First-principles data

CuBaSF (P4/nmm, no. 129)
functional: HSE06+D3
calculated energy band gap: 2.78 eV
experiment: band gap 3.2 eV (298 K, bulk sample, undoped)

ilmenite-type TiCoO<sub>3</sub>, geometry optimized at the r²SCAN+U level
functional: r2SCAN0
calculated energy band gap: 4.83 eV
experiment: band gap 2.28 eV

CaO
functional: r2SCAN0
calculated energy band gap: 6.43 eV
experiment: band gap 7.03 eV

CaTa2O6 (Pnma)
functional: HSE06
calculated energy band gap: 5.11 eV
experiment: CaTa2O6 (phase not stated): band gap 4.0 eV

CdTmCsTe<sub>3</sub> (Cmcm, no. 63), after r2SCAN+rVV10 structural relaxation
functional: G0W0@r2SCAN
remark: 4f levels left out
calculated energy band gap: 2.89 eV
experiment: band gap 2.01 eV (orthorhombic)

BeSO<sub>4</sub> (I-4, no. 82)
functional: r2SCANh
calculated energy band gap: 8.92 eV

α-V<sub>2</sub>O<sub>5</sub>
functional: r2SCAN0
calculated energy band gap: 4.67 eV
experiment: optical gap 2.3 eV (orthorhombic layered (Pmmn), single crystal, 300 K, transmission EELS)

Sn<sub>3</sub>NaK<sub>3</sub>Se<sub>8</sub> (P4/nbm, no. 125)
functional: r2SCAN+D3
calculated energy band gap: 1.89 eV
experiment: Sn3NaK3Se8 (tetragonal): band gap 2.2 eV

LiN3 (C2/m)
functional: HSEsol
calculated energy band gap: 5.10 eV

ZnEu<sub>2</sub>Ge<sub>2</sub>OS<sub>6</sub> (P-42<sub>1</sub>m, no. 113)
functional: B3LYP
calculated energy band gap: 1.98 eV
experiment: band gap 2.35 eV (powder, diffuse reflectance)

LiGaO2 (Pna21), on the r2SCAN structure
functional: G0W0@HSE06
calculated energy band gap: 6.69 eV
experiment: band gap 5.6 eV (powder, optical band gap)

CuBaTeF (P4/nmm, no. 129), with r2SCAN cell and atomic positions
functional: DD-r2SCANH with spin-orbit coupling
calculated energy band gap: 2.07 eV
experiment: band gap 2.3 eV (298 K, bulk sample)

Sn<sub>2</sub>SrSe<sub>4</sub> (Fdd2, no. 43)
functional: HSE06, corrected for spin-orbit coupling
remark: it relaxed far from the starting structure
calculated energy band gap: 2.03 eV

Pb2V2O5(SeO3)2 (P-1), on the r2SCAN structure
functional: r2SCAN0
calculated energy band gap: 4.58 eV
experiment: Pb2V2O5(SeO3)2 (triclinic): band gap 2.39 eV

α-Zn<sub>2</sub>BaAs<sub>2</sub>
functional: PBE
calculated energy band gap: 0.31 eV
experiment: Zn2BaAs2 (tetragonal ThCr2Si2-type (beta), I4/mmm): band gap 0.23 eV (ceramic, four-probe dc conductivity)

Nb<sub>2</sub>Cs<sub>3</sub>AsSe<sub>11</sub> (Cc, no. 9)
functional: B3LYP
calculated energy band gap: 2.42 eV

BiTl<sub>2</sub>P<sub>2</sub>S<sub>7</sub> (C2/c, no. 15)
functional: B3LYP
remark: it relaxed far from the starting structure
calculated energy band gap: 3.42 eV

B<sub>4</sub>C (Cm, no. 8), with r2SCAN cell and atomic positions
functional: PBEsol with ACBN0's U's
calculated energy band gap: 2.91 eV
experiment: B4C (R-3m): band gap 2.09 eV (optical measurements)

SnSr<sub>2</sub>Se<sub>5</sub> (P2<sub>1</sub>2<sub>1</sub>2, no. 18)
functional: HSE06+D3
calculated energy band gap: 1.76 eV

rock-salt SrTe (Fm-3m, no. 225), after r2SCAN+rVV10 structural relaxation
functional: DD-RSH-CAM with spin-orbit coupling
calculated energy band gap: 2.61 eV
experiment: smallest direct gap 3.6 eV (optical spectroscopy)

α-GeTe (R3m, no. 160)
functional: HSEsol
calculated energy band gap: 0.64 eV
experiment: optical gap 0.5 eV

eulytine (Bi<sub>4</sub>Si<sub>3</sub>O<sub>12</sub>)
functional: HSEsol
calculated energy band gap: 5.36 eV
experiment: optical gap 4.35 eV (single crystal, transmission cut-off wavelength)

wolframite-type WFeO<sub>4</sub>, geometry optimized at the r²SCAN+U level
functional: mBJ
calculated energy band gap: 1.75 eV

antifluorite Na<sub>2</sub>O
functional: LDA
calculated energy band gap: 2.19 eV

wurtzite CdSe (P6<sub>3</sub>mc, no. 186), after r2SCAN+rVV10 structural relaxation
functional: HISS
calculated energy band gap: 1.97 eV
experiment: band gap 1.75 eV (298 K)

In<sub>4</sub>Ba<sub>5</sub>Te<sub>4</sub>S<sub>7</sub> (Imm2, no. 44)
functional: HSE06+D3
calculated energy band gap: 2.15 eV
experiment: band gap 2.13 eV (optical absorption edge)

beta-TiBa<sub>2</sub>O<sub>4</sub>
functional: HSE06
calculated energy band gap: 5.76 eV

α-Zn<sub>3</sub>P<sub>2</sub>, with r2SCAN cell and atomic positions
functional: CAM-B3LYP
calculated energy band gap: 3.48 eV
experiment: band gap 1.5 eV (tetragonal, direct)

tetragonal PbTiO3 (P4mm)
functional: PBE0
calculated energy band gap: 3.92 eV

zinc-blende InP (F-43m), on the r2SCAN+rVV10 structure
functional: CAM-B3LYP
calculated energy band gap: 3.71 eV
experiment: band gap 1.35 eV (sphalerite, at Γ)

CdEr<sub>2</sub>S<sub>4</sub> spinel
functional: BEEF-vdW
remark: 4f levels left out
calculated energy band gap: 1.31 eV
experiment: band gap 1.8 eV (spinel)

sillenite-type Bi<sub>12</sub>GeO<sub>20</sub>, with r2SCAN cell and atomic positions
functional: QSGW
calculated energy band gap: 4.79 eV
experiment: band gap 3.25 eV (optical)